DFT results

We ran GFN1-xTB (tight binding) on HfZrTi2S8 [Cmm2] and found that its calculated E_gap is 0.3 eV.

When MgBrI [P3m1] is calculated with HSE06@PBE, the calculated E_gap is 4.2 eV.

When C1 Hf6 N3 [Pm] (biaxial ε∥ = +0.75%, (100) plane) is calculated with DFT (r2SCAN), the calculated E_gap is 0.0 eV.

When Co1 Ge1 W1 [P3_112] is calculated with DFT (PBEsol), the calculated E_gap is 0.0 eV.

We ran DFT (LDA) on Mo1 Te4 Ti1 [P-6m2] (+1% strain applied along the [1-100] axis) and found that its calculated E_gap is 0.0 eV.

When Al2 As1 B3 N6 [Amm2] is calculated with PBE+D3(BJ), the calculated E_gap is 0.0 eV.

When an atomically thin sheet of Hf2 Se8 Sn1 Zr1 is calculated with DFT (PBEsol), the calculated E_gap is 0.0 eV.

We ran hybrid DFT (HSE06) on In1 N6 Sc5 [C2/m] and found that its calculated E_gap is 1.4 eV.

We ran r²SCAN+rVV10 on tetragonal Ruddlesden-Popper Sr3Hf2O7 [I4/mmm] and found that its calculated E_gap is 4.3 eV.

When LuF3 [P-3m1] (at 8 GPa) is calculated with GW (G0W0@PBE) (remark: doubtful), the calculated E_gap is 7.3 eV.

We ran PBE+D3(BJ) on Bi1 Na1 S2 [R-3m] and found that its calculated E_gap is 1.5 eV. When Bi1 Na1 S2 (alloy, Fm-3m) is measured, the band gap is 1.4 eV (nanostructure, optical absorption).

When rock-salt ScN [Fm-3m] (+2.4% biaxial strain in the (001) plane) is calculated with r²SCANh, the calculated E_gap is 0.9 eV. Measurements on unstrained ScN (Fm-3m) find a band gap of 0.9 eV.

We ran hybrid DFT (HSE06) on Cl6 Si1 Zn1 [R-3] and found that its calculated E_gap is 3.7 eV.

When chalcopyrite MgSiN2 [I-42d] (biaxial ε∥ = -3.6%, (001) plane) is calculated with DFT (LDA), the calculated E_gap is 3.3 eV. In experiments on unstrained MgSiN2 (wurtzite-type superstructure, orthorhombic, Pna21), the band gap is 5.6 eV (powder, X-ray absorption and emission spectroscopy).

When ordered Hf0.75Ti0.25O2 [P-4m2] (P = 8 GPa) is calculated with PBE0, the calculated E_gap is 4.6 eV.

We ran HSE06@PBE on stishovite (SiO2) [P42/mnm] (+6.75% shear strain between [001] and [110]) and found that its calculated E_gap is 7.6 eV. In experiments on unstrained SiO2 (P42/mnm), the optical gap is 8.75 eV (single crystal, 290 K, optical absorption threshold).

When Ca1 Cd1 O6 Sn2 [R3] is calculated with HSE06@PBE, the calculated E_gap is 3.2 eV.

We ran r²SCAN+rVV10 on YSc2In2N5 [Immm] and found that its calculated E_gap is 1.5 eV.

We ran DFT (r2SCAN) on ordered GeS0.25Se0.5Te0.25 [Pm] (Pm site ordering, fraction of unlike pairs = 67%) and found that its calculated E_gap is 0.8 eV.

When ordered Hf0.25Ti0.75O2 [P2/m] is calculated with GFN1-xTB (tight binding), the calculated E_gap is 1.5 eV.

We ran revTPSS on ordered Sc0.6Al0.4N [R-3m] (biaxial ε∥ = -3%, (0001) plane) and found that its calculated E_gap is 0.4 eV.

When ordered W0.5Mo0.5SSe [P-6m2] (biaxial ε∥ = +3%, (0001) plane) is calculated with HSE06@PBE, the calculated E_gap is 0.6 eV. Experiment gives W0.5Mo0.5SSe (alloy, P63/mmc) an optical gap of 1.74 eV (nanostructure, UV-Vis absorbance).

When rock-salt LaN [Fm-3m] (+3% biaxial strain in the (001) plane, other dimensions held) is calculated with PBE+D3(BJ), the calculated E_gap is 0.0 eV.

We ran HSE06@PBE on an atomically thin sheet of S4 Sn1 Zr1 (+3% in-plane uniaxial strain perpendicular to the shortest lattice vector) and found that its calculated E_gap is 1.0 eV.

When ZnInAlO4 [Imma] is calculated with DFT (PBE), the calculated E_gap is 2.0 eV.

When Ag2 Co1 [P-3m1] (with the lattice vectors of CoCu2) is calculated with revPBE, the calculated E_gap is 0.0 eV.

We ran DFT (r2SCAN) on Al3 Ni1 Ru2 [P-3m1] and found that its calculated E_gap is 0.0 eV.

When ilmenite-type MgSnO3 is calculated with PBE+D3(BJ), the calculated E_gap is 2.4 eV. Experiment gives MgSnO3 (phase not stated) an optical gap of 3.38 eV (film, direct allowed, spray-deposited from 1:1 Mg:Sn solution, annealed at 500 C, Tauc plot).

When Ge1 Si3 Ta1 Ti3 [Pmm2] is calculated with DFT (PBE), the calculated E_gap is 0.0 eV.

We ran r²SCANh on Ge1 Hf2 O8 Zr1 [P-4m2] (P = 1.5 GPa) and found that its calculated E_gap is 2.2 eV.

We ran r²SCAN+rVV10 on Ge2 In1 Sb1 Te5 [P3m1] (biaxial ε∥ = -1.2%, (0001) plane) and found that its calculated E_gap is 0.0 eV.

We ran DFT (LDA) on Cu1 O2 Ti1 [R3m] and found that its calculated E_gap is 0.0 eV.